Calculated properties

Crystal; Symmetry; Case; Functional; Remark; Result; experimental value
NbW₃S₇Se; Pm; +2% biaxial strain parallel to (001), zero out-of-plane strain; PBE+D3(BJ); -; calculated bandgap 0.00 eV; -
GaP; -; -; HSE06+D3(BJ); -; calculated bandgap 2.34 eV; band gap 2.24 eV (300 K)
Te-I; -; at 8 gigapascals; PBE+D3; doubtful: it relaxed to a cell whose proportions differ from the given one's by over 8%; volume 28.7 Å^3/atom; Te (P3121) at ambient pressure: volume 34.00 Å³/atom (diffraction)
LiTiIr2; Fm-3m; -; PET-OMAD-S (machine-learned potential); -; volume 13.2 Å^3/atom; -